Computed values

We ran DFT-PBEsol on GeIn2O7Si (No. 8) (-1% axial strain in the [010] direction) and found that its cell volume per atom is 12.4 A^3/atom. When Al2Co5Cu (No. 156) is calculated with PET-OMat-S (machine-learned potential), the second-order elastic constant C44 is 77.49 GPa, the Voigt-Reuss-Hill Poisson ratio ν_VRH is 0.282, the polycrystalline P-wave velocity is 5.966 km s⁻¹, the transverse sound velocity v_t of the polycrystalline aggregate is 3.287 km s⁻¹ and the Debye temperature derived from elastic moduli is 479.6 K. We ran MACE-MPA-0 (machine-learned potential) on BaTaO3 (Pm-3m) (on the lattice of BaPaO3) and found that its bulk modulus K is 41 GPa. We ran LAK on AlBaPt (No. 187) and found that its computed band gap E_g is 0.00 eV. When a two-dimensional structure of S2Zr is calculated with DFT-PBEsol, the ionization potential is 6.37 eV. When orthorhombic perovskite CaMnO3 (in the ferromagnetic phase) is calculated with DFT-PBE, the cell volume per atom is 10.6 A^3/atom. We ran DFT-PBE on Si2Sn (No. 74) ([100]–[001] shear strain: +1.5%) and found that its average nearest-neighbor distance is 2.452 angstrom, its shortest bond length from Sn to its first coordination sphere is 2.618 angstrom and its distance from Sn to its farthest first-shell neighbor is 2.799 angstrom. In experiments on Al2Si2Y (P-3m1) at ambient pressure, a = 4.195, c = 6.581 Å (powder, X-ray diffraction). We ran DFT-PBEsol on Al2Si2Y (No. 164) (under 2 GPa) and found that its lattice constant a is 4.145 angstrom, its unit-cell edge length c is 6.446 angstrom, its theoretical density is 3.447 g/cc, its average nearest-neighbor distance is 2.562 angstrom, its shortest bond length from Al to its first coordination sphere is 2.476 angstrom and its distance from Al to its farthest first-shell neighbor is 2.505 angstrom. We ran DFT (r2SCAN) on As4Ga8NP3 (No. 160) and found that its heat of formation is -0.38 eV atom⁻¹. When In2Cu (I4/mmm) is calculated with DFT-PBE, the computed band gap E_g is 0.00 eV. We ran PET-MAD-S 1.6 (machine-learned potential) on In2STe (No. 69) and found that its heat of formation is -0.47 eV atom⁻¹. When B2 AlIr (under 1.5 GPa) is calculated with DFT (LDA) (remark: doubtful), the near-Fermi-level density of states (DOS, window half-width ≈ 0.2 eV) is 0.275 states/eV per atom. We ran DFT-PBE on Cu3O4V (No. 121) (+3% axial strain in the [100] direction) and found that its strain-induced change in total energy is 0.601 meV/atom and its stress along the uniaxial loading direction (positive for tension) is 0.506 GPa. We ran SCAN on Y2PtPdBi2 (R3m) (remark: doubtful: it includes the strain energy of another functional's geometry) and found that its heat of formation is -1.24 eV atom⁻¹. We ran DFT-PBEsol on MgPbSSe (P3m1) and found that its ε(0) is 9.9. When O8Si3Ti (No. 5) is calculated with SevenNet-0 (machine-learned potential), the heat of formation is -2.89 eV atom⁻¹. When Ge2PbSi (No. 25) (-1.6% axial strain in the [100] direction) is calculated with PET-MAD-S 1.6 (machine-learned potential), the strain-induced change in total energy is 1.645 meV/atom and the stress along the uniaxial loading direction (positive for tension) is -1.238 GPa. When GaInN4Sc2 (No. 25) is calculated with DFT-PBE, the computed band gap E_g is 1.57 eV. We ran DFT-PBEsol on Al2C4Ti3V3 (No. 156) (keeping the Ti3Ta3Al2C4 lattice) and found that its near-Fermi-level density of states (DOS, window half-width ≈ 0.4 eV) is 0.530 states/eV per atom. We ran DFT-PBE on Mg2O4Ti (No. 227) (keeping the Mg2SiO4 lattice) and found that its average nearest-neighbor distance is 1.867 angstrom and its mean Ti-site bond distance (CN = 4) is 1.808 angstrom. When SbSmTe (No. 129) ([110]–[001] shear strain: +2.25%) is calculated with hybrid DFT (HSE06) (remark: doubtful: the run may have ended in a false, metastable or unconverged electronic or spin state), the net magnetic moment μ is 1.68 μ_B/atom. In the lab, MoO5V (P4/n) shows an optical gap of 0.9 eV (direct allowed extrapolation, lower of two edges, photoacoustic spectroscopy). When MoO5V (No. 107) is calculated with LAK, the computed band gap E_g is 0.00 eV. When SnSi6C7 (R3m) (+2% biaxial strain in the (0001) plane, other dimensions held) is calculated with DFT (r2SCAN), the electron band mass is 0.39 m_0. When beta-tin Si is calculated with PET-OMat-S (machine-learned potential), the frequency of the lowest Γ-point optical mode (negative values denote imaginary frequencies) is 122.2 cm^-1.